DFT results

According to DFT (r2SCAN), tetragonal europium lutetium nitride (EuLuN2) (space group P4/nmm, no. 129) has a largest atomic magnetic moment of 6.17 Bohr magnetons, a spontaneous magnetization of 1.19 T, an unsigned degree of spin polarisation at E_F of 100 % and a FM stabilisation energy against the most favourable competing order of 4 meV per magnetic atom.

According to DFT (r2SCAN), NaTl2MoF6 (space group Fm-3m) has a largest atomic magnetic moment of 1.70 Bohr magnetons, a spontaneous magnetization of 0.22 T and a FM stabilisation energy against the most favourable competing order of 0.0 meV per magnetic atom.

At the r²SCAN+D4 level, monoclinic Ti4CCl4 (space group P2/m, no. 10) shows a largest atomic magnetic moment of 0.51 Bohr magnetons, a spontaneous magnetization of 0.00 T, an unsigned degree of spin polarisation at E_F of 0.0 % and a FM stabilisation energy against the most favourable competing order of -3 meV per magnetic atom.

At the DFT-PBE level, hexagonal titanium manganese phosphide (TiMnP) (space group P-62m, no. 189) shows a largest atomic magnetic moment of 1.10 Bohr magnetons, a spontaneous magnetization of 0.06 T, an unsigned degree of spin polarisation at E_F of 9 % and a FM stabilisation energy against the most favourable competing order of -32 meV per magnetic atom.

According to DFT (r2SCAN), orthorhombic scandium iron germanide (Sc3Fe4Ge4) (space group Immm, no. 71) has a largest atomic magnetic moment of 2.55 Bohr magnetons, a spontaneous magnetization of 0.00 T, an unsigned degree of spin polarisation at E_F of 0.0 % and a FM stabilisation energy against the most favourable competing order of -50 meV per magnetic atom.

According to r²SCAN+rVV10, tetragonal MnNiBi intermetallic (space group P4/nmm, no. 129) has a largest atomic magnetic moment of 3.99 Bohr magnetons, a spontaneous magnetization of 0.95 T, an unsigned degree of spin polarisation at E_F of 18 % and a FM stabilisation energy against the most favourable competing order of 49 meV per magnetic atom.

At the r²SCAN+U+rVV10 level, tetragonal barium cadmium cobalt oxide (BaCdCo2O5) (space group P4/mmm, no. 123) shows a largest atomic magnetic moment of 2.55 Bohr magnetons, a spontaneous magnetization of 0.00 T, an unsigned degree of spin polarisation at E_F of 0.0 % and a FM stabilisation energy against the most favourable competing order of -57.4 meV per magnetic atom.

According to DFT (r2SCAN), La2Rh3Sn5 (space group Ibam) has a largest atomic magnetic moment of 0.24 Bohr magnetons, a spontaneous magnetization of 0.00 T, an unsigned degree of spin polarisation at E_F of 0.0 % and a FM stabilisation energy against the most favourable competing order of -1 meV per magnetic atom.

According to r²SCAN+U, monoclinic TcVLaSrO6 (space group Pc, no. 7) has a largest atomic magnetic moment of 1.55 Bohr magnetons, a spontaneous magnetization of 0.10 T and a FM stabilisation energy against the most favourable competing order of -139 meV per magnetic atom.

According to DFT-PBE, rhombohedral Fe2Rb2O3F2 (space group R32, no. 155) has a largest atomic magnetic moment of 3.23 Bohr magnetons, a spontaneous magnetization of 0.00 T and a FM stabilisation energy against the most favourable competing order of -590 meV per magnetic atom.

According to DFT-PBE, AgMnF4 (space group R-3) has a largest atomic magnetic moment of 3.12 Bohr magnetons, a spontaneous magnetization of 0.50 T and a FM stabilisation energy against the most favourable competing order of 6 meV per magnetic atom.

According to DFT (r2SCAN), B2 FeV has a largest atomic magnetic moment of 2.46 Bohr magnetons, a spontaneous magnetization of 0.37 T and an unsigned degree of spin polarisation at E_F of 31 %. Experiment gives it an ordered moment of 0.9 μB (for Fe, ordered alloy, sublattice average, slight atomic disorder, neutron diffraction) and a saturation moment per atom of 0.41 μB (saturation magnetisation).

At the DFT (r2SCAN) level, triclinic Mo4AgO6F14 (space group P-1, no. 2) shows a largest atomic magnetic moment of 0.48 Bohr magnetons, a spontaneous magnetization of 0.00 T and a FM stabilisation energy against the most favourable competing order of -28 meV per magnetic atom.

At the r²SCAN+U level, monoclinic chromium vanadium oxide (Cr2VO5) (space group Cc, no. 9) shows a largest atomic magnetic moment of 2.44 Bohr magnetons and a FM stabilisation energy against the most favourable competing order of 2 meV per magnetic atom.

At the r²SCAN+rVV10 level, rhombohedral zinc manganese sulfide (ZnMn4S5) (space group R3m, no. 160) shows a largest atomic magnetic moment of 4.11 Bohr magnetons and a FM stabilisation energy against the most favourable competing order of -181 meV per magnetic atom.

At the DFT (r2SCAN) level, orthorhombic tantalum manganese boride (TaMn2B4) (space group Immm, no. 71) shows a largest atomic magnetic moment of 2.35 Bohr magnetons, a spontaneous magnetization of 0.88 T, an unsigned degree of spin polarisation at E_F of 20 % and a FM stabilisation energy against the most favourable competing order of 61 meV per magnetic atom.

At the r²SCAN+U level, Sr2MnO4 (space group I4/mmm) shows a largest atomic magnetic moment of 2.55 Bohr magnetons, a spontaneous magnetization of 0.00 T and a FM stabilisation energy against the most favourable competing order of -57 meV per magnetic atom. As measured, it has an ordered moment of 2.42 μB (K2NiF4 type, for Mn, along c, neutron diffraction).

According to DFT-PBEsol, orthorhombic potassium manganese oxide (KMnO2) (space group Pmn2_1, no. 31) has a largest atomic magnetic moment of 2.94 Bohr magnetons, a spontaneous magnetization of 0.00 T and a FM stabilisation energy against the most favourable competing order of -142 meV per magnetic atom.

According to DFT (r2SCAN), Li3Mn2Fe3O8 (space group P-42m) has a largest atomic magnetic moment of 3.99 Bohr magnetons, a spontaneous magnetization of 0.27 T, an unsigned degree of spin polarisation at E_F of 55 % and a FM stabilisation energy against the most favourable competing order of -82.3 meV per magnetic atom.

According to DFT (r2SCAN), Nb3WO8 (space group P1) has a largest atomic magnetic moment of 0.13 Bohr magnetons, a spontaneous magnetization of 0.05 T, an unsigned degree of spin polarisation at E_F of 30 % and a FM stabilisation energy against the most favourable competing order of 4 meV per magnetic atom.

According to DFT-PBE, cubic MoFeSr2O6 has a largest atomic magnetic moment of 3.54 Bohr magnetons, a spontaneous magnetization of 0.37 T, an unsigned degree of spin polarisation at E_F of 100 % and a FM stabilisation energy against the most favourable competing order of 5 meV per magnetic atom. When MoFeSr2O6 (I4/m) is measured, the saturation magnetisation is 0.25 T (298 K).

At the DFT (r2SCAN) level, LaEuZr2N4 (space group R-3m) shows a largest atomic magnetic moment of 6.49 Bohr magnetons, a spontaneous magnetization of 0.00 T, an unsigned degree of spin polarisation at E_F of 0.0 % and a FM stabilisation energy against the most favourable competing order of -5 meV per magnetic atom.

According to DFT (r2SCAN), cubic lithium titanium rhenium arsenide (LiTiReAs) (space group F-43m, no. 216) has a largest atomic magnetic moment of 0.29 Bohr magnetons, a spontaneous magnetization of 0.12 T, an unsigned degree of spin polarisation at E_F of 42 % and a FM stabilisation energy against the most favourable competing order of 10.3 meV per magnetic atom.

At the DFT (r2SCAN) level, monoclinic potassium palladium oxide (K3PdO2) (space group C2/m, no. 12) (remark: the magnetic order is undecided) shows a largest atomic magnetic moment of 0.47 Bohr magnetons, a spontaneous magnetization of 0.00 T and a FM stabilisation energy against the most favourable competing order of -0.7 meV per magnetic atom.